## Fe4Ni, (001) film, about 7 Å thick, with Mn for the outermost Fe
PBEsol results
remark: doubtful
work function φ: 4.6 eV

## PdAuSn8 [C222], (010) surface, 5.8 Å film
optB88-vdW results
work function φ: 4.4 eV

## NiAs-type SnCu, (10-10) surface plane, 3.6 Å thick film
LDA results
remark: doubtful
work function φ: 4.4 eV

## monoclinic MnPd4Zn [P2_1/m], (010) surface plane, 4.1 Å thick film
LDA results
remark: not the ground state
work function φ: 4.9 eV

## NiTe, (10-10)-oriented film, approximately 14 Å thick
PBE+D2 results
work function φ: 4.6 eV

## TiWGe2Si2 [C2], (100) surface, 8.3 Å film
LDA results
work function φ: 4.7 eV

## monoclinic WMoGe2Si2 [C2/m], (100) surface plane, 16.2 Å thick film
PBE results
work function φ: 4.5 eV

## orthorhombic HfTi2N3 [Immm], (001) surface plane, 9.3 Å thick film
PBE results
work function φ: 3.3 eV

## B1 CdO, (001) surface plane, 9.4 Å thick film
LDA results
remark: doubtful
work function φ: 5.3 eV

## trigonal AgCuAl3 [P3m1], (11-20) surface plane, 6.3 Å thick film
PBEsol results
work function φ: 4.6 eV

## Cu, (311) surface plane, 10.7 Å thick film
PBE results
work function φ: 4.1 eV
experiment: work function 4.42 eV ((311) face)

## orthorhombic W3GeSi5 [Imm2], (010) surface plane, 4.9 Å thick film
PBE results
work function φ: 4.9 eV

## monoclinic TaWS4 [Cm], 2D slab, 2 layers thick
PBE+D3(BJ) results
work function φ: 5.8 eV

## WC-type MoN [P-6m2], (11-20) surface, 4.3 Å film
PBE results
work function φ: 4.1 eV
experiment: MoN (phase not stated): work function 5.33 eV (capacitor top electrode material)

## monoclinic Ni2AuAg [C2/m], (010) surface plane, 8.3 Å thick film
PBE results
work function φ: 4.5 eV

## rock salt NbC, (110) surface plane, 11.0 Å thick film
PBE results
work function φ: 3.8 eV
experiment: NbC (Fm-3m): work function 4.1 eV